Calculated properties

GFN1-xTB (tight binding) run on PbTe2 (I4/mcm) (remark: without LO-TO splitting) finished: top zone-centre optical mode = 223 cm⁻¹
MACE-MPA-0 (machine-learned potential) run on orthorhombic Mo₃Al (Immm) finished: lowest Γ-point phonon frequency excluding acoustic modes (imaginary reported as negative) = 138.7 cm⁻¹
r2SCAN meta-GGA run on tetragonal CuIn₃P₂S₂ (P-4m2) finished: mean atomic volume = 23 Å³/atom
rVV10 run on trigonal SrPbCu₂O₂Te₂ (P3m1) finished: electronic density of states near the Fermi level (within about 0.2 eV) = 0.566 states/eV per atom, VRH shear modulus G = 10.48 GPa, E_VRH = 29.48 GPa, second-order elastic constant C11 = 68.86 GPa, second-order elastic constant C12 = 58.02 GPa, second-order elastic constant C13 = 39.99 GPa
r2SCAN+D3(BJ) run on orthorhombic Na₃Br₂Cl (Cmcm) (remark: doubtful: it includes the strain energy of another functional's geometry) finished: enthalpy of formation = -2.0 eV per atom
DFT (PBEsol) run on Lu2AgSn (Fm-3m) (remark: without LO-TO splitting) finished: top zone-centre optical mode = 138 cm⁻¹
PBEsol+D3(BJ) run on orthorhombic Al₃GaSb₂Bi₂ (Fmm2), -1% [010] uniaxial strain finished: strain-induced change in total energy = 0.717 meV/atom, applied uniaxial stress (σ > 0 for tension) = -0.743 GPa
PET-MAD-S 1.6 (machine-learned potential) run on wurtzite zinc telluride finished: lattice thermal conductivity (κ_xx + κ_yy + κ_zz)/3 at room temperature = 24.71 W m⁻¹ K⁻¹, κ_L perpendicular to c at room temperature = 24.67 W m⁻¹ K⁻¹, lattice thermal conductivity in the c direction at room temperature = 24.80 W m⁻¹ K⁻¹, orientation-averaged phonon thermal conductivity at room temperature for isotopically pure material = 25.80 W m⁻¹ K⁻¹ [observed: ZnTe (F-43m): thermal conductivity = 18 W/(m K) (300 K), thermal conductivity = 0.18 W/(cm K) (300 K, lattice part)]
rVV10 run on rhombohedral ordered W₀.₅Mo₀.₅Se₂ (R3m), lattice fixed to that of WMoS₄ finished: lowest Γ-point phonon frequency excluding acoustic modes (imaginary reported as negative) = 40.91 cm⁻¹
DFT (PBEsol) run on tetragonal Mn₂CoAl (P4mm) (remark: doubtful) finished: electronic density of states near the Fermi level (within about 0.2 eV) = 0.346 states/eV per atom, average electron speed at the Fermi level = 1.866 10⁵ m/s, spin polarization near the Fermi level = 76.44 %, VRH shear modulus G = 124.4 GPa, E_VRH = 307.0 GPa, second-order elastic constant C11 = 313.9 GPa
SOGGA11 run on monoclinic SrTlGaP₂ (C2/m) finished: enthalpy of formation = -0.6 eV per atom
HSE06 hybrid DFT run on monoclinic La₆Sb₂BiAs₃ (C2) finished: enthalpy of formation = -1.6 eV per atom